Formula  Space group  Case  Functional  Result  experimental value
orthorhombic CuPdRbF5  Imma  -  r2SCAN  a-axis lattice constant 6.195 angstrom; unit-cell parameter b 7.293 angstrom; c 10.93 angstrom  -
orthorhombic Zn3MgSTe3  Amm2  selenium at the sulfur position, substituted fraction x = 1/4  r2SCAN  a-axis lattice constant 4.270 angstrom; unit-cell parameter b 8.556 angstrom; c 12.10 angstrom; average distance from the dopant site to its 4 nearest neighbors 2.566 angstrom; volume change per atom 0.818 %  -
Zr3O  R-3c  H substituting for O, 1 in 8  r2SCAN  a-axis lattice constant 5.660 angstrom; c 15.58 angstrom; average distance from the dopant site to its 6 nearest neighbors 2.305 angstrom; volume change per atom 0.051 %  -
tetragonal BiYSe  P4/nmm  sulfur at the selenium position, 25% S doping  r2SCAN  a-axis lattice constant 4.260 angstrom; c 8.873 angstrom; average distance from the dopant site to its 5 nearest neighbors 3.006 angstrom; volume change per atom -0.909 %  -
Cu3Au-type Ir3Ta  -  -  r2SCAN  a-axis lattice constant 3.898 angstrom; ρ 21.24 g/cm³; average nearest-neighbor distance ⟨d_NN⟩ 2.756 angstrom; minimum atomic pair distance r_min 2.756 angstrom  a = 3.886 Å (diffraction), density 20.6 g/cm³ (approximate)
Pt3Ag  I4/mmm  Mg substituting for Ag, 1 in 8  r2SCAN  a-axis lattice constant 3.959 angstrom; c 7.960 angstrom; average distance from the dopant site to its 12 nearest neighbors 2.771 angstrom; volume change per atom -0.303 %  -
monoclinic In5Pt  C2/m  thallium at the indium position (site 3 of 4), substituted fraction x = 1/20  PBEsol  a-axis lattice constant 9.925 angstrom; unit-cell parameter b 9.991 angstrom; c 7.407 angstrom; average distance from the dopant site to its 9 nearest neighbors 3.129 angstrom; volume change per atom 0.598 %  -
monoclinic Cu3PdLa3  C2  -  r2SCAN  a-axis lattice constant 5.877 angstrom; unit-cell parameter b 19.43 angstrom; c 3.930 angstrom  -